Ti14Na3N18 in P-31m
functional: DFT-r2SCAN
bulk modulus B_0: 174 GPa

Mg3HfTi2N6 in C2/m
functional: vdW-DF-cx
ΔH_f: -1.5 eV atom⁻¹

Be4Sr4Ge19 in I-43m
functional: DFT-HSE06
calculated smallest valence-to-conduction band separation at the same k-point: 0.53 eV
calculated E_g^SOC: 0.51 eV

VHfS4 in P2/m
functional: r²SCAN+rVV10
calculated VBM–CBM gap: 0.0 eV

tetragonal Ni2BaP4(211) surface, without spin polarization
functional: DFT-r2SCAN
work function φ: 3.9 eV

Zn15Mg16KTe31Br in Cm
functional: HSEsol
magnetization M: 0.0 μB per atom

Al3Ti7B20 in Pmmm
functional: DFT-r2SCAN
magnetization M: 0.0 μB per atom

Nb3BiO10 in P-1
functional: DFT-r2SCAN
magnetization M: 0.0 μB per atom

tantalum monosulfide(101) surface in I4_1md
functional: r²SCAN+rVV10
surface formation energy: 1.3 J m-2

Cs2Rh2Cu4As5 in I4/mmm
functional: DFT-r2SCAN
mass density: 6.40 g/cm^3
decomposition energy ΔE_d (compound minus competing phases): 54 meV atom⁻¹
crystal binding energy relative to isolated atoms: 3.62 eV atom⁻¹
total density of states (TDOS) at E_F: 0.41 per eV per atom

Pd2HgTe6 in R-3
functional: r²SCAN+rVV10
average volume per atom: 26 A^3/atom

WMnIr2 in P4/mmm
functional: DFT-r2SCAN
mass density: 17.92 g/cm^3
crystal binding energy relative to isolated atoms: 6.74 eV atom⁻¹
total density of states (TDOS) at E_F: 0.554 per eV per atom

SrCdB2O5 in C2/c
functional: DFT-r2SCAN
mass density: 4.69 g/cm^3
decomposition energy ΔE_d (compound minus competing phases): -13 meV atom⁻¹
crystal binding energy relative to isolated atoms: 5.81 eV atom⁻¹

Lu2I2Cl in C2/m
functional: optB86b-vdW
average volume per atom: 32 A^3/atom

BaPbAl4O8 in Pmn21
functional: DFT-r2SCAN
average volume per atom: 14 A^3/atom

Nb5Sb4(210) surface in I4/m
functional: DFT-r2SCAN
remark: perhaps lowered by a distortion
surface formation energy: 0.9 J m-2

GdSAt in Pmmn
functional: r²SCAN+rVV10
average volume per atom: 36 A^3/atom

BaIr4Al4 in P4/mmm
functional: r²SCAN+rVV10
average volume per atom: 18 A^3/atom

vacancy-ordered double perovskite cesium platinum iodide
functional: DFT-r2SCAN
magnetization M: 0.0 μB per atom

Sn5Au6 in C2/c
functional: DFT-r2SCAN
magnetization M: 0.0 μB per atom

Bi3YO6 in I-42m, element: O, temperature: 1200, vacancies: 2
functional: PET-MAD corrected by r²SCAN, by classical dynamics
log10 of the O tracer diffusion coefficient (or its upper bound) at 1200 K with 2% O vacancies, from MD with a DFT-corrected potential: -6.24 cm²/s
base-10 logarithm of the partial ionic conductivity of oxygen at 1200 K with 2% of O sites unoccupied (value or upper bound): -0.82 log₁₀ of S/cm

magnesium sulfide in Pnma
functional: DFT-r2SCAN
average volume per atom: 23 A^3/atom
measured: MgS (Fm-3m): volume = 17.61 Å³/atom (diffraction)

BiCuTe in P3m1
functional: r²SCAN+D4
ΔH_f: 0.0 eV atom⁻¹

Al2Nb in Cmmm
functional: DFT-r2SCAN
ΔH_f: -0.4 eV atom⁻¹

aluminum tantalate in C2/m
functional: DFT-r2SCAN
ΔH_f: -3.2 eV atom⁻¹

V6RhCrMg4O16 in R-3m
functional: DFT-r2SCAN
maximum magnetic moment on an individual atom: 2.36 Bohr magnetons
μ_0M_s: 0.35 T
energetic preference for ferromagnetism over the lowest-lying alternative ordering: -21 meV per magnetic atom

CdCaO2 in Fd-3m
functional: r²SCAN+rVV10
rigidity modulus: 62 GPa
Young's modulus E: 160 GPa

GaTm4Te3 in P2/c
functional: DFT-PBEsol
bulk modulus B_0: 65 GPa

Ir2Os in P4/mmm
functional: r²SCAN+rVV10
ΔH_f: 0.0 eV atom⁻¹

Si39BC39As in P1
functional: DFT-r2SCAN
decomposition energy ΔE_d (compound minus competing phases): 38 meV atom⁻¹

WLi4O5 in I4
functional: DFT-r2SCAN
ΔH_f: -2.4 eV atom⁻¹

CaBe2Ge2-type Ni2PrAs2
functional: DFT-r2SCAN
rigidity modulus: 59 GPa
Young's modulus E: 154 GPa